Calculated properties

| compound | symmetry | case | measured | method | remark | ionization potential [eV] |
|---|---|---|---|---|---|---|
| InP | - | (110) slab, thickness ≈ 8 Å, As substituted for the outermost P | - | PBE+D3 | - | 4.9 |
| diamond cubic Si | Fd3̄m | (110) facet, slab thickness 5.8 Å, H-passivated | - | SCAN | - | 5.1 |
| 2H-MoTe₂ | - | two-dimensional (2D) nanosheet, 1L nanosheet | MoTe2 (P63/mmc): ionisation energy = 4.9 eV ((0001) face, photoemission) | rVV10 | - | 5.0 |
| monoclinic HfO₂ | P2₁/c | (010) facet, film thickness 7.7 Å | - | GGA-PBEsol | - | 3.7 |
| GeSSb₂Te₃ | R3m | two-dimensional (2D) nanosheet, N = 2 layers | - | LDA | doubtful | 5.4 |
| thortveitite (O₇Sc₂Si₂) | - | (110) facet, film thickness 15.2 Å | - | HSE06 | - | 8.4 |
| S₄Se₂Sn₃ | C2/m | two-dimensional (2D) nanosheet, N = 2 layers | - | PBE+D3(BJ) | - | 6.1 |
| scheelite-type AsBiO₄ | - | (001) facet, film thickness 11.6 Å | - | PBE+D3 | - | 6.9 |
| 4H-SiC | P63mc | (10-10) surface, 8.0 Å film, hydrogen-capped | - | revPBE+D3(BJ) | - | 4.9 |
| ordered HgS₀.₆Te₀.₄ | R3m | (112̄0) facet, film thickness 6.6 Å | - | r²SCAN | - | 5.6 |
| galena (PbS) | Fm-3m | (001) surface, 12.0 Å film | PbS (Fm-3m): ionisation energy = 5 eV (photoemission threshold) | LDA | - | 4.8 |
| γ-InSe | R3m | two-dimensional (2D) nanosheet, 1L nanosheet | - | PBE0@PBE | - | 6.8 |
| epsilon-GaSe | - | two-dimensional (2D) nanosheet, 1L nanosheet | GaSe (P-6m2): ionisation energy = 5.4 eV (ultraviolet photoemission in ultrahigh vacuum) | HSE06@PBE | - | 6.3 |
| B1 OZn | - | (001) facet, film thickness 12.8 Å | OZn (P63mc): ionisation energy = 7.3 eV (n-type, photoelectric emission) | PBE0@PBE | - | 6.9 |
| AlGa₂NP₂ | Imm2 | (100) facet, film thickness 3.6 Å | - | PW91 | - | 5.1 |
| ordered In₀.₇₅Ga₀.₂₅Te₀.₅Se₀.₅ | Cm | two-dimensional (2D) nanosheet, 1L nanosheet | - | PBE+D3(BJ) | doubtful | 5.5 |
| HfO₄Si | I4₁/amd | (110) facet, film thickness 7.0 Å | - | LDA | - | 8.1 |
| B3NP2 | Imm2 | (100) surface, 9.0 Å film | - | GGA-PBEsol | - | 5.7 |
| wurtzite MgTe | - | (101̄0) facet, film thickness 4.0 Å | - | HSE06@PBE | - | 6.3 |
| S₂Sn | Fd3̄m | (001) facet, film thickness 10.4 Å | S2Sn (2H polytype, hexagonal layered, P-3m1): ionisation energy = 6.44 eV (single crystal, (001) face, 300 K, XPS valence band and secondary electron cut-off) | HSE06@PBE | - | 6.6 |
| wurtzite AlP | P63mc | (10-10) surface, 13.3 Å film | - | LDA | - | 5.8 |
| Ga₂NP | R3m | (112̄0) facet, film thickness 7.1 Å | - | GGA-PBE | - | 5.3 |
| Sn2S3Se | Pmn21 | sheet, 2 layers | - | revPBE+D3 | doubtful | 6.0 |
| 1T-HfS₂ | P3̄m1 | two-dimensional (2D) nanosheet, N = 2 layers | - | HSE06@PBE | - | 6.9 |
| B1 ClNa | - | (110) facet, film thickness 4.0 Å | ClNa (Fm-3m): ionisation energy = 9 eV | PBE+D3(BJ) | - | 6.6 |
| rhombohedral FLaO | - | (0001) facet, film thickness 20.1 Å | - | PW91 | - | 5.6 |
| SrSnO2 | P21/m | (010) surface, 6.6 Å film | - | GGA-PBEsol | - | 4.0 |
| SrCu2O3 | Pmmn | (100) surface, 4.0 Å film | - | GGA-PBE | - | 4.5 |
| O₃Sc₂ | R3̄c | (0001) facet, film thickness 4.7 Å | - | GGA-PBE | - | 3.8 |
| AsIn₃P₂ | Imm2 | (010) facet, film thickness 6.3 Å | - | r²SCAN | - | 5.2 |
| B1 MgS | - | (001) facet, film thickness 5.2 Å | - | MS2 | - | 6.0 |
| alpha-cristobalite-like CO₂ | - | (001) facet, film thickness 4.2 Å | - | PBE+D4 | - | 9.2 |